At the r2SCAN+SOC level, SrZn2PtGe [I4mm] (on the lattice of SrMg2PtGe) shows a calculated energy gap of 0.0 eV. According to HSE, Na2GeBr3Cl [Amm2] has an E_f of -1.3 eV per atom. At the HSE level, ordered Ba0.5Sr0.5PtGe3 [No. 38] shows an E_f of -0.7 eV per atom. According to GGA-PBEsol, AlGaSe5 [No. 82] has a static dielectric constant of 21. According to DFT-LDA, O2Ru [No. 136] has a density of states within about 0.2 eV of the Fermi energy of 0.575 states/eV per atom. As measured, unstrained O4SiZn2 (willemite, R-3) has a band gap of 5.4 eV. At the LDA+U level, O4SiZn2 [No. 121] ([001] axis strained uniaxially by +0.5%) shows a calculated energy gap of 3.6 eV. At the DFT-LDA level, CdAl4N4Te [R3m] shows a V/N of 14 Å^3/atom. According to SevenNet-l3i5 (machine-learned potential), CoNiTa4 [No. 97] ([001] axis strained uniaxially by +1%) (remark: without LO-TO splitting) has a maximum zone-center phonon frequency (no LO-TO splitting) of 264 cm^-1. At the HSE level, Mo5Ta [No. 65] (at 10 gigapascals) shows a V/N of 15 Å^3/atom. At the r²SCAN level, BaF6Si [No. 166] ([0001] axis strained uniaxially by +1%) shows a strain energy per atom of 0.483 meV per atom and a stress along the uniaxial loading direction (positive for tension) of 1.166 GPa. Measurements on unstrained LuO4Ta (M'-type fergusonite, P2/a, P2/c) find a static permittivity of 16.2 (ceramic, 300 K, infrared reflectivity fit). According to GGA-PBEsol, M'-LuO4Ta [No. 13] (biaxial ε∥ = +2.4%, (100) plane) has a static dielectric constant of 25. According to PET-MAD-S 1.6 (machine-learned potential), ordered Ga0.8Al0.2P0.6As0.4 [No. 160] has an isotropic shear modulus μ (Hill approximation) of 44.97 GPa, a VRH Young's modulus of 111.7 GPa, an elastic constant C11 of 140.3 GPa, an elastic constant C12 of 42.24 GPa, an elastic constant C13 of 33.42 GPa and an elastic constant C33 of 150.6 GPa. At the PET-OMAD-S (machine-learned potential) level, ordered CdS0.25Se0.5Te0.25 [No. 115] (at 6 gigapascals) (remark: without LO-TO splitting) shows a maximum zone-center phonon frequency (no LO-TO splitting) of 302 cm^-1. At the WC level, CuMo [No. 59] (remark: doubtful: it includes the strain energy of another functional's geometry) shows an E_f of 0.2 eV per atom. According to HSE, HfPtPdZn [I-4m2] (remark: doubtful: it includes the strain energy of another functional's geometry) has an E_f of -0.9 eV per atom. At the r2SCAN+D3(BJ)-ATM level, Ca6SeTeS4 [C2] shows a mh* (harmonic average over directions) of 0.505 mₑ and a ΔE_mix vs. C2/m Ca6SeTe5 and C2/m Ca6SeS5 of 33.25 meV per atom.